Simulation summary

tausonite (TiSrO₃), under uniaxial strain of +1.5% in the [111] direction by PBE → length of lattice vector a 3.952 angstrom, ρ 4.937 g/cc, average nearest-neighbor distance 2.136 angstrom, distance from oxygen to the closest atom in its first coordination shell 1.976 angstrom, maximum distance from O to its first-shell neighbors 1.976 angstrom, mean transverse normal strain -0.344 % [experiment: unstrained TiSrO3 (isometric, Pm-3m): density 5.13 g/cm³ (single crystal); unstrained TiSrO3 (perovskite, Pm-3m): a = 3.905 Å (298 K)]
ReMoS₂Te₂ in Imm2, (001)-plane biaxial strain: +1.5% by PBE → length of lattice vector a 7.173 angstrom, lattice constant b 7.476 angstrom, cell length c 10.13 angstrom, ρ 7.353 g/cc, average nearest-neighbor distance 2.508 angstrom, distance from sulfur to the closest atom in its first coordination shell 2.352 angstrom
TiFe₂O₅ in Cmc2₁, under uniaxial strain of -3% in the [100] direction by PBE → length of lattice vector a 3.626 angstrom, lattice constant b 10.14 angstrom, cell length c 10.13 angstrom, ρ 4.272 g/cc, average nearest-neighbor distance 1.916 angstrom, distance from titanium to the closest atom in its first coordination shell 1.893 angstrom [experiment: unstrained TiFe2O5 (pseudobrookite, Cmcm): density 4.36 g/cm³]
CuCa₂ in Pnma, under uniaxial strain of +3.6% in the [100] direction by PBEsol → length of lattice vector a 6.160 angstrom, lattice constant b 4.065 angstrom, cell length c 14.10 angstrom, ρ 2.703 g/cc, average nearest-neighbor distance 2.786 angstrom, distance from calcium to the closest atom in its first coordination shell 2.935 angstrom
WNbTaC₃ in P3m1, under uniaxial strain of -0.75% in the [0001] direction by r2SCAN → length of lattice vector a 3.146 angstrom, cell length c 7.621 angstrom, ρ 12.55 g/cc, average nearest-neighbor distance 2.205 angstrom, distance from tungsten to the closest atom in its first coordination shell 2.182 angstrom, maximum distance from W to its first-shell neighbors 2.202 angstrom
AlGa₃In₂N₆ in Cm by PBEsol → length of lattice vector a 17.27 angstrom, lattice constant b 3.273 angstrom, cell length c 5.281 angstrom, ρ 6.115 g/cc, average nearest-neighbor distance 1.960 angstrom, cell angle beta (conventional cell) 90.06 °
NiCs₃F₆ in P-1 by PBE+U → length of lattice vector a 6.610 angstrom, lattice constant b 6.613 angstrom, cell length c 6.764 angstrom
TiSi₆C₇ in R3m, (0001)-plane biaxial strain: +1.5% by PBEsol → length of lattice vector a 3.150 angstrom, cell length c 53.60 angstrom, ρ 3.249 g/cc, average nearest-neighbor distance 1.903 angstrom, distance from titanium to the closest atom in its first coordination shell 1.988 angstrom, maximum distance from Ti to its first-shell neighbors 2.054 angstrom
purple plague (Al₂Au) by PBEsol → length of lattice vector a 6.012 angstrom, ρ 7.668 g/cc, average nearest-neighbor distance 2.603 angstrom, distance from gold to the closest atom in its first coordination shell 2.603 angstrom, maximum distance from Au to its first-shell neighbors 2.603 angstrom [experiment: a = 6 Å (fluorite, 298 K), density 7.71 g/cm³ (fcc, X-ray density from lattice constant)]
Bi₃Sr₅ in P6₃/mcm, under uniaxial strain of +0.75% in the [1-100] direction by PBEsol → length of lattice vector a 9.692 angstrom, cell length c 7.393 angstrom, ρ 5.908 g/cc, average nearest-neighbor distance 3.360 angstrom, distance from bismuth to the closest atom in its first coordination shell 3.310 angstrom, maximum distance from Bi to its first-shell neighbors 4.262 angstrom [experiment: unstrained Bi3Sr5 (Mn5Si3 type, P63/mcm): a = 9.63, c = 7.63 Å (X-ray diffraction), density 5.77 g/cm³ (X-ray diffraction)]
Heusler AlFe₂V by PBEsol → length of lattice vector a 5.640 angstrom, ρ 7.021 g/cc, average nearest-neighbor distance 2.442 angstrom [experiment: a = 5.76 Å]
GeSiN₂O in Cm, (001)-plane biaxial strain: -0.5% by PBEsol → length of lattice vector a 5.609 angstrom, lattice constant b 9.066 angstrom, cell length c 5.001 angstrom, ρ 3.781 g/cc, average nearest-neighbor distance 1.709 angstrom, distance from germanium to the closest atom in its first coordination shell 1.762 angstrom
yavapaiite-type MoBaP₂O₈ by PBEsol → length of lattice vector a 8.395 angstrom, lattice constant b 5.267 angstrom, cell length c 7.768 angstrom, ρ 4.103 g/cc, average nearest-neighbor distance 1.680 angstrom, cell angle beta (conventional cell) 94.00 ° [experiment: a = 8.211, b = 5.276, c = 7.816 Å (diffraction structure refinement, on the paper's own axes)]
Ga2BiBr in P-6m2 by rev-vdW-DF2 → length of lattice vector a 3.786 angstrom, cell length c 20.11 angstrom, ρ 5.696 g/cc, average nearest-neighbor distance 2.716 angstrom
Zr₂HfSe₆ in P-3m1, 2 GPa by PBE → length of lattice vector a 4.611 angstrom, cell length c 11.36 angstrom, ρ 6.626 g/cc, average nearest-neighbor distance 2.821 angstrom, average Se-site bond length (4 nearest neighbors) 2.829 angstrom
RbCsCl₂ in P-3m1, (0001)-plane biaxial strain: +1% by PBEsol → length of lattice vector a 4.670 angstrom, cell length c 8.123 angstrom, ρ 3.131 g/cc, average nearest-neighbor distance 3.344 angstrom, distance from rubidium to the closest atom in its first coordination shell 3.312 angstrom, maximum distance from Rb to its first-shell neighbors 3.312 angstrom